DFT results

LiAg<sub>2</sub>SbS<sub>4</sub> [I-4], +0.5% uniaxial deformation along [110] by PBEsol → theoretical smallest valence-to-conduction band gap at the same k-point 0.600 eV
half-Heusler TiPdGe, (110)-plane biaxial strain: +1.5% by r2SCAN → theoretical smallest valence-to-conduction band gap at the same k-point 1.457 eV
Al<sub>4</sub>PAs<sub>3</sub> [P-4m2] by PBEsol+D3(BJ) → theoretical smallest valence-to-conduction band gap at the same k-point 1.273 eV
HgZn3SeTe3 [R3m] by Hartree-Fock → theoretical smallest valence-to-conduction band gap at the same k-point 6.492 eV
HfSeH<sub>2</sub> [R-3m], (0001)-plane biaxial strain: -3% by HSE06+D3 → theoretical smallest valence-to-conduction band gap at the same k-point 1.550 eV, elastic strain energy 20.40 meV per atom, ⟨σ<sub>∥</sub>⟩ (tension positive) -9.024 GPa
NaAgCdGeSe<sub>4</sub> [I-4], +0.5% uniaxial deformation along [100] by GW (G0W0 from HSE06) → theoretical smallest valence-to-conduction band gap at the same k-point 2.222 eV
3R-MoSSe, (0001)-plane biaxial strain: -0.75% by r²SCAN+D3(BJ) → theoretical smallest valence-to-conduction band gap at the same k-point 1.768 eV
Tl<sub>2</sub>LiAgThO<sub>4</sub> [Cm] by PBEsol0+SOC → theoretical smallest valence-to-conduction band gap at the same k-point 3.028 eV, Hill shear modulus 16.11 GPa, E<sub>Hill</sub> 42.09 GPa, ν<sub>VRH</sub> 0.307, aggregate compressional wave velocity V<sub>P</sub> 2.683 km s⁻¹, S-wave velocity of the polycrystalline material 1.416 km s⁻¹
Hf<sub>3</sub>Pt<sub>2</sub>SSe<sub>9</sub> [P3m1], -1% uniaxial deformation along [1-100] by RS-DDH+SOC → theoretical smallest valence-to-conduction band gap at the same k-point 1.392 eV
γ-P3N5 [Imm2] by HSE06 → theoretical smallest valence-to-conduction band gap at the same k-point 4.855 eV
HfSe<sub>2</sub> (hafnium diselenide) [R-3m], (0001)-plane biaxial strain: +3%, cell clamped out of plane by LDA → theoretical smallest valence-to-conduction band gap at the same k-point 1.268 eV; vs measured: unstrained HfSe2 (1T, P-3m1): smallest direct gap 2.02 eV (reflectivity)
epsilon-indium monoselenide, +1% uniaxial deformation along [11-20] by RS-DDH → theoretical smallest valence-to-conduction band gap at the same k-point 1.131 eV; vs measured: unstrained InSe (P-6m2): band gap 1.31 eV (4 K, near-band-edge photoluminescence peak)
GeSb2S4 [R-3m], -2% biaxial strain in the (0001) plane by HSE06 → theoretical smallest valence-to-conduction band gap at the same k-point 0.764 eV
Ga<sub>2</sub>Te<sub>3</sub> (gallium(III) telluride) [I4<sub>1</sub>md] by HSE06 → theoretical smallest valence-to-conduction band gap at the same k-point 1.890 eV
MgMoO4 [C2/c] by AM05 → theoretical smallest valence-to-conduction band gap at the same k-point 3.011 eV; vs measured: MgMoO4 (C2/m): band gap 4.97 eV (single crystal, optical absorption edge)
wurtzite zinc sulfide [P6<sub>3</sub>mc], [0001], [11-20] shear strain component = +3% by HSE06 → theoretical smallest valence-to-conduction band gap at the same k-point 3.416 eV; vs measured: unstrained ZnS (2H, P63mc): band gap 3.91 eV (2 K, gap at Gamma)
InBNP [P3m1], pressure: 5 GPa by MS1 → theoretical smallest valence-to-conduction band gap at the same k-point 0.219 eV
ThO<sub>2</sub> (thorium dioxide) [Fm-3m], -0.75% uniaxial deformation along [111] by RS-DDH → theoretical smallest valence-to-conduction band gap at the same k-point 6.674 eV; vs measured: unstrained ThO2 (Fm-3m): band gap 5.75 eV
K<sub>2</sub>CdBr<sub>2</sub>Cl<sub>2</sub> [C2/m], (001)-plane biaxial strain: -0.75% by DD-r²SCANH → theoretical smallest valence-to-conduction band gap at the same k-point 6.608 eV
CaTiN<sub>2</sub> [P4/nmm] by DSH → theoretical smallest valence-to-conduction band gap at the same k-point 2.474 eV
Cs2P2SO5 [Imm2], +2% biaxial strain in the (001) plane by HISS → theoretical smallest valence-to-conduction band gap at the same k-point 6.256 eV
MgLaCuP<sub>2</sub> [P3m1] by HSE06 → theoretical smallest valence-to-conduction band gap at the same k-point 1.824 eV, m<sub>h</sub>* (harmonic average over directions) 0.349 m_0
Pb<sub>3</sub>CdSSe<sub>3</sub> [Imm2], (001)-plane biaxial strain: +1% by r²SCAN+rVV10 → theoretical smallest valence-to-conduction band gap at the same k-point 1.389 eV
SrLuAuSTe<sub>2</sub> [Cmcm] by PBEsol → theoretical smallest valence-to-conduction band gap at the same k-point 0.649 eV
MgZn<sub>2</sub>Se<sub>2</sub>Te [Cm] by HSE06 → theoretical smallest valence-to-conduction band gap at the same k-point 2.416 eV
HfZrTiS6 [Cm], +2.4% uniaxial strain along [010] by DD-RSH-CAM → theoretical smallest valence-to-conduction band gap at the same k-point 1.575 eV
Ca3Hf2PbO9 [P-3m1] by HSE06 → theoretical smallest valence-to-conduction band gap at the same k-point 4.730 eV
CuGa3P2Te2 [P-4m2], on the lattice of CuGa3P2Se2 by r²SCAN+D3(BJ) → theoretical smallest valence-to-conduction band gap at the same k-point 0.528 eV
GaAlPBi [P-4m2], at the lattice parameters of GaAlPSb by r2SCAN → theoretical smallest valence-to-conduction band gap at the same k-point 0.223 eV
PbBi<sub>2</sub>TiO<sub>6</sub> [R3] by HSE06 → theoretical smallest valence-to-conduction band gap at the same k-point 3.678 eV
Cu<sub>2</sub>ZnGeTe<sub>4</sub> [I-42m], -3% uniaxial deformation along [110] by HISS → theoretical smallest valence-to-conduction band gap at the same k-point 0.841 eV, elastic strain energy 5.945 meV per atom, applied uniaxial stress (σ > 0 for tension) -2.410 GPa
Pb<sub>2</sub>Mg<sub>2</sub>S<sub>3</sub>Se [Pmm2] by HSE06 → theoretical smallest valence-to-conduction band gap at the same k-point 1.438 eV